According to rigid-ion Morse (force field), ZrSn2GeO8 [Pm] has a volume of 11.5 Å3/atom.

At the DFT-PBEsol level, intermetallic CoNiAl₂ [#123] shows a lattice parameter a of 2.825 Å and a lattice parameter c of 5.766 Å.

At the DFT-r2SCAN level, a (001) slab of β-InGaO₃ (11.9 Å thin film) shows an electron affinity χ of 5.88 eV.

At the DFT-PBE level, a (010) slab of intermetallic Li₂Au₃Sn [#12] (8.4 Å thin film) shows a work function φ of 3.99 eV.

At the DFT-PBE level, a (111) film of AuGa2 (about 14 Å thick, with Sn for the outermost Ga) (remark: doubtful) shows a work function φ of 4.10 eV.

According to vdW-DF-cx, a sheet of Sc2Ge2S5 [P-3m1] (1 layer) has an ionization energy of 5.99 eV.

According to MACE-MPA-0 (machine-learned potential), a (100) slab of intermetallic PtNi₄ [#12] (10.8 Å thin film) has a surface formation energy of 2.26 J m-2.

At the PBE+D3(BJ) level, a neutral In vacancy in InGa3Se4 [P21/m] (32-atom cell) shows an average displacement of first-nearest-neighbor atoms away from the defect site of -0.352 Å and a maximum host-atom displacement of 1.391 Å.

When SiO2 (amorphous) is measured, the ionisation energy is 9.4 eV. According to HSE06@PBE, the (001) surface of stishovite (SiO2) [P42/mnm] (8.1 Å film) has an ionization energy of 8.27 eV.

At the DFT-PBE level, copper cobalt oxide (Cu₂CoO₃) [#59] (remark: not the ground state) shows a density of states within about 0.4 eV of the Fermi energy of 0.659 states/eV per atom, a spin polarisation near the Fermi level of -16.69 % and a maximum atom-resolved spin moment of 2.248 Bohr magnetons.

At the MACE-MPA-0 (machine-learned potential) level, a neutral cadmium monovacancy in ordered Cd₀.₂₅Zn₀.₇₅S [#156] (pure-element reservoirs, 32-atom supercell) shows a defect formation energy of 2.86 eV.

Measurements on CrSb2 (I4/mcm) find a saturation moment per atom of 0.4 μB (saturation moment). According to DFT-PBE, CrSb2 [Pnnm] has a net spin moment of 0.67 μ_B/atom.